With DFT-r2SCAN, we obtain for TiNb3NiCu3 (space group Pmm2) an average volume per atom of 15 Å^3/atom.

Calculations on Ca2SF2 (space group I4/mmm) with DFT-PBEsol (remark: doubtful: it relaxed to a cell whose proportions differ from the given one's by over 8%) yield an average volume per atom of 16 Å^3/atom.

With DFT-r2SCAN, we obtain for AgCu8 (space group C2/m) an average volume per atom of 12 Å^3/atom.

Calculations on V2S3 (space group R-3c) with MACE-MPA-0 (machine-learned potential) yield an average volume per atom of 16 Å^3/atom.

Calculations on VMn (space group Pm-3m) with DFT-r2SCAN yield an average volume per atom of 12 Å^3/atom. In experiments on it, the volume is 12.19 Å³/atom (diffraction).

With DFT-r2SCAN, we obtain for Mn5PtC2 (space group Immm) an average volume per atom of 12 Å^3/atom.

With DFT-r2SCAN, we obtain for ZrRuIrRh (space group Pmmm) an average volume per atom of 15 Å^3/atom.

Calculations on Ni2Si (space group P-62m) with DFT-r2SCAN yield an average volume per atom of 11 Å^3/atom. In the lab, Ni2Si (P63/mmc) shows a volume of 10.51 Å³/atom (diffraction).